Q: What does DFT (r2SCAN) give for ZrTiN2 in I41/amd?
A: The unit-cell parameter a is 4.443 Å, the lattice parameter c is 8.815 Å, the crystal density is 6.379 g/cm^3, the avg. NN distance r$_{NN}$ is 2.171 Å and the separation of the closest pair of atoms is 2.154 Å.

Task: estimate the DFT (r2SCAN) result for rhombohedral Mn$_{2}$Ni$_{3}$Ge in R-3m, #166.
Answer: unit-cell parameter a 4.831 Å and lattice parameter c 11.22 Å

Task: estimate the DFT (r2SCAN) result for a P$_\text{Se}$ center in rhombohedral ordered Cd$_{0.5}$Zn$_{0.5}$Se$_{0.5}$Te$_{0.5}$ in R3m, #160 (doped with 14.3% phosphorus).
Answer: unit-cell parameter a 4.240 Å, lattice parameter c 21.73 Å, ⟨d⟩ from the doped site to its 4 NNs 2.377 Å and per-atom volume change ΔV/V$_{0}$ -1.918 %

Q: What does DFT (r2SCAN) give for tetragonal CaPt$_{2}$AlGe in P4/nmm, #129?
A: The unit-cell parameter a is 4.176 Å, the lattice parameter c is 10.65 Å, the crystal density is 9.471 g/cm^3, the avg. NN distance r$_{NN}$ is 2.641 Å and the separation of the closest pair of atoms is 2.481 Å.

Task: estimate the DFT (r2SCAN) result for a Si$_\text{As}$ center (site 1 of 5) in monoclinic ordered In$_{0.875}$Al$_{0.125}$As$_{0.625}$Sb$_{0.375}$ in Pm, #6 (sublattice concentration 1/10).
Answer: unit-cell parameter a 7.619 Å, b-axis length 4.385 Å, lattice parameter c 14.61 Å, ⟨d⟩ from the doped site to its 4 NNs 2.578 Å and per-atom volume change ΔV/V$_{0}$ -0.370 %

Task: estimate the DFT (PBEsol) result for tetragonal ErAu$_{2}$Sn in I4/mmm, #139.
Answer: unit-cell parameter a 4.884 Å, lattice parameter c 6.950 Å, crystal density 13.62 g/cm^3, avg. NN distance r$_{NN}$ 2.997 Å and average nearest-neighbor distance around Au (CN = 8) 2.997 Å

Q: What does DFT (r2SCAN) give for tetragonal SrPt$_{2}$GaAl in I-4m2, #119?
A: The unit-cell parameter a is 4.230 Å, the lattice parameter c is 11.14 Å, the crystal density is 9.573 g/cm^3, the avg. NN distance r$_{NN}$ is 2.686 Å and the separation of the closest pair of atoms is 2.533 Å.

Task: estimate the DFT (PBEsol) result for orthorhombic Mn$_{3}$AlB$_{4}$ in Pmmm, #47.
Answer: unit-cell parameter a 2.796 Å, b-axis length 2.915 Å and lattice parameter c 8.102 Å

Q: What does DFT (r2SCAN) give for P substituting for S in AgHgSBr in Pmma (1 in 8)?
A: The unit-cell parameter a is 10.10 Å, the b-axis length is 4.467 Å, the lattice parameter c is 9.761 Å, the ⟨d⟩ from the doped site to its 4 NNs is 2.402 Å and the per-atom volume change ΔV/V$_{0}$ is 1.283 %.

Q: What does DFT (r2SCAN) give for triclinic MgBeCd$_{2}$Te$_{4}$ in P1, #1?
A: The unit-cell parameter a is 4.430 Å, the b-axis length is 7.720 Å and the lattice parameter c is 7.785 Å.

Q: What does DFT (PBEsol) give for an Ir$_\text{Pd}$ center in orthorhombic PdSe$_{2}$ in Pbca, #61 (sublattice concentration 1/8)?
A: The unit-cell parameter a is 6.133 Å, the b-axis length is 6.133 Å, the lattice parameter c is 6.133 Å, the ⟨d⟩ from the doped site to its 6 NNs is 2.492 Å and the per-atom volume change ΔV/V$_{0}$ is -0.346 %.

Task: estimate the DFT (r2SCAN) result for orthorhombic Cu$_{4}$In$_{3}$Sn in Pmm2, #25.
Answer: unit-cell parameter a 3.526 Å, b-axis length 4.101 Å and lattice parameter c 9.747 Å

Q: What does DFT (r2SCAN) give for a Li$_\text{Ag}$ center in rhombohedral AgAl$_{6}$ in R-3m, #166 (sublattice concentration 1/4)?
A: The unit-cell parameter a is 2.852 Å, the lattice parameter c is 47.75 Å, the ⟨d⟩ from the doped site to its 12 NNs is 2.829 Å and the per-atom volume change ΔV/V$_{0}$ is -0.664 %.

Task: estimate the DFT (r2SCAN) result for RuAgO4 in I41/a.
Answer: unit-cell parameter a 5.125 Å, lattice parameter c 11.68 Å, crystal density 5.907 g/cm^3 and avg. NN distance r$_{NN}$ 1.857 Å

Q: What does DFT (PBEsol) give for rhombohedral RbPt$_{2}$S$_{3}$ in R-3m, #166?
A: The unit-cell parameter a is 7.088 Å and the lattice parameter c is 19.86 Å.

Task: estimate the DFT (PBEsol) result for a (001) film of Pt$_{2}$NiCu$_{3}$ (slab thickness of about 11 Å, surface indexed in the ordered cell).
Answer: unit-cell parameter a 3.694 Å, b-axis length 3.694 Å, avg. NN distance r$_{NN}$ 2.545 Å and thickness t measured between outermost atomic centres 9.041 Å

Q: What does DFT (r2SCAN) give for a Ge$_\text{Nb}$ center in WC-type NbN in P-6m2, #187 (sublattice concentration 1/18)?
A: The unit-cell parameter a is 2.950 Å, the lattice parameter c is 2.888 Å, the ⟨d⟩ from the doped site to its 6 NNs is 2.356 Å and the per-atom volume change ΔV/V$_{0}$ is 0.195 %.

Task: estimate the HSE06+D3 result for monoclinic ordered SiS$_{0.5}$Se$_{1.5}$ in C2/m, #12.
Answer: unit-cell parameter a 11.93 Å, b-axis length 5.770 Å, lattice parameter c 11.95 Å, crystal density 3.086 g/cm^3, avg. NN distance r$_{NN}$ 2.226 Å and conventional unit cell angle β 121.8 deg

Q: What does DFT (r2SCAN) give for rhombohedral ordered BaMg$_{1.5}$Zn$_{0.5}$ in R-3m, #166?
A: The unit-cell parameter a is 6.409 Å and the lattice parameter c is 16.02 Å.

Task: estimate the DFT (r2SCAN) result for cubic BaPtGe in P2$_{1}$3, #198.
Answer: unit-cell parameter a 6.790 Å, crystal density 8.593 g/cm^3, avg. NN distance r$_{NN}$ 2.692 Å and separation of the closest pair of atoms 2.442 Å
Measurements on BaPtGe (P213) find a = 6.747 Å (chiral cubic, single crystal, 300 K, x-ray diffraction).

Task: estimate the DFT (r2SCAN) result for a Zr$_\text{Ti}$ center (site 2 of 4) in rhombohedral Ti$_{7}$C$_{3}$N$_{4}$ in R-3m, #166 (doped with 14.3% zirconium).
Answer: unit-cell parameter a 3.060 Å, lattice parameter c 52.56 Å, ⟨d⟩ from the doped site to its 6 NNs 2.269 Å and per-atom volume change ΔV/V$_{0}$ 4.060 %

Task: estimate the DFT (r2SCAN) result for monoclinic Mn$_{3}$FeB$_{4}$ in Pm, #6.
Answer: unit-cell parameter a 4.091 Å, b-axis length 2.943 Å, lattice parameter c 5.494 Å, crystal density 6.625 g/cm^3, avg. NN distance r$_{NN}$ 1.973 Å and conventional unit cell angle β 90.03 deg

Task: estimate the DFT (r2SCAN) result for a Zr$_\text{Ti}$ center in monoclinic BaSrTiSe$_{4}$ in P2$_{1}$/m, #11 (sublattice concentration 1/4).
Answer: unit-cell parameter a 7.194 Å, b-axis length 7.118 Å, lattice parameter c 8.970 Å, ⟨d⟩ from the doped site to its 4 NNs 2.505 Å and per-atom volume change ΔV/V$_{0}$ 1.713 %

Q: What does DFT (r2SCAN) give for a Si$_\text{In}$ center (site 3 of 6) in a sheet of ordered In$_{0.75}$Ga$_{0.25}$Te$_{0.125}$Se$_{0.875}$ (sublattice concentration 1/12)?
A: The unit-cell parameter a is 4.060 Å, the b-axis length is 13.73 Å, the thickness t measured between outermost atomic centres is 5.430 Å, the ⟨d⟩ from the doped site to its 4 NNs is 2.471 Å and the change in the in-plane area per atom is 0.050 %.

Q: What does DFT (r2SCAN) give for a Ba$_\text{Rb}$ center (site 2 of 2) in orthorhombic Rb$_{2}$PdF$_{2}$Cl$_{2}$ in Pmm2, #25 (sublattice concentration 1/8)?
A: The unit-cell parameter a is 3.892 Å, the b-axis length is 6.698 Å, the lattice parameter c is 6.795 Å, the ⟨d⟩ from the doped site to its 4 NNs is 2.681 Å and the per-atom volume change ΔV/V$_{0}$ is -1.762 %.

Q: What does DFT (PBEsol) give for tetragonal Ti$_{3}$Fe$_{4}$Ga in P4/mmm, #123?
A: The unit-cell parameter a is 2.914 Å and the lattice parameter c is 11.46 Å.

Q: What does DFT (r2SCAN) give for AgCuIn2Te4 in I-42m?
A: The unit-cell parameter a is 6.374 Å and the lattice parameter c is 12.64 Å.

Task: estimate the DFT (r2SCAN) result for a Mo$_\text{As}$ center in orthorhombic Cu$_{3}$AsS$_{4}$ in Pmn2$_{1}$, #31 (sublattice concentration 1/4).
Answer: unit-cell parameter a 7.392 Å, b-axis length 6.408 Å, lattice parameter c 6.146 Å, ⟨d⟩ from the doped site to its 4 NNs 2.254 Å and per-atom volume change ΔV/V$_{0}$ 0.568 %

Q: What does DFT (r2SCAN) give for orthorhombic B$_{4}$P$_{2}$AsSb in Pmm2, #25?
A: The unit-cell parameter a is 3.368 Å, the b-axis length is 6.745 Å and the lattice parameter c is 4.793 Å.

Q: What does DFT (r2SCAN) give for monoclinic Cu$_{2}$CdGeSe$_{4}$ in Pc, #7?
A: The unit-cell parameter a is 6.636 Å, the b-axis length is 6.988 Å and the lattice parameter c is 10.38 Å.

Task: estimate the DFT (r2SCAN) result for an As$_\text{Se}$ center (site 2 of 4) in triclinic Hg$_{5}$Zn$_{2}$Se$_{7}$ in P1, #1 (sublattice concentration 1/14).
Answer: unit-cell parameter a 6.045 Å, b-axis length 7.334 Å, lattice parameter c 9.515 Å, ⟨d⟩ from the doped site to its 4 NNs 2.513 Å and per-atom volume change ΔV/V$_{0}$ -0.518 %

Q: What does DFT (r2SCAN) give for monoclinic NaAlSe$_{2}$ in C2/c, #15?
A: The unit-cell parameter a is 8.721 Å, the b-axis length is 9.178 Å and the lattice parameter c is 6.239 Å.